YbSn (P4/mmm): theory against experiment

Volume
- calculated, GGA-PBEsol: 25.4 Å³/atom
- calculated, r2SCAN meta-GGA: 26.4 Å³/atom
- calculated, r2SCAN+rVV10: 25.86 Å³/atom
- lab: 27.06 Å³/atom (diffraction)